{"compound": "Ti₃CN₂", "space_group": "P3̄m1", "method": "DFT (PBE)", "electronic density of states near the Fermi level (within about 0.4 eV) [states/eV per atom]": 0.373}
{"compound": "MoWS₄", "space_group": "P6̄m2", "system": "Re_Mo, (0001)-oriented, in-plane biaxial strain of -1%, 1 of 4 sites doped", "method": "PW91", "remark": "doubtful", "net spin magnetic moment per cell [μ_B]": 0.000, "largest on-site spin moment [μ_B]": 0.000}
{"compound": "MgZn₃F₈", "space_group": "Immm", "method": "vdW-DF-cx", "remark": "doubtful: it includes the strain energy of another functional's geometry", "formation energy from the elements [eV atom⁻¹]": -2.7}
{"compound": "NbSi2", "system": "(0001) film, about 9 Å thick, with V for the outermost Nb", "method": "DFT (PBE)", "electronic density of states near the Fermi level (within about 0.2 eV) [states/eV per atom]": 0.737}
{"compound": "Ti₅Nb", "space_group": "P6/mmm", "system": "Sc_Ti (14-fold site), 1 of 30 replaced", "method": "DFT (PBE)", "electronic density of states near the Fermi level (within about 0.4 eV) [states/eV per atom]": 1.310}
{"compound": "Pb₂SnSe₂Te", "space_group": "I4/mmm", "method": "MACE-MPA-0 (machine-learned potential)", "formation energy from the elements [eV atom⁻¹]": -0.5}
{"compound": "BeZn₂S₂Te(0 1 0) slab", "space_group": "Imm2", "system": "7.8-Å-thick slab", "method": "PBE+D3(BJ)", "calculated VBM–CBM gap [eV]": 1.6}
{"compound": "3R-tungsten disulfide", "system": "freestanding sheet, layer count 3", "expt.": "WS2 (R3m): ionisation energy = 5.74 eV (film, 1 layer)", "method": "DFT (PBE)", "remark": "doubtful", "E_vac − E_VBM [eV]": 5.0}
{"compound": "rhodium germanide(0 0 1) slab", "space_group": "Pnma", "system": "6.5-Å-thick slab", "method": "r2SCAN+SOC", "electronic density of states near the Fermi level (within about 0.2 eV) [states/eV per atom]": 0.331}
{"compound": "platinum", "space_group": "Fm3̄m", "method": "WC", "remark": "doubtful", "electronic density of states near the Fermi level (within about 0.4 eV) [states/eV per atom]": 1.524}
{"compound": "RuCoAl₂", "space_group": "P4/mmm", "system": "neutral V_Ru, 32-site supercell, all Δμ = 0 relative to the elemental phases", "method": "SevenNet-l3i5 (machine-learned potential)", "energy of formation [eV]": 1.1}
{"compound": "In₅GaPSb₄As", "space_group": "Cm", "method": "DFT (PBE)", "mixing energy relative to In₅GaPSb₅ and In₅GaPAs₅ in the Cm structure [meV atom⁻¹]": 5.334}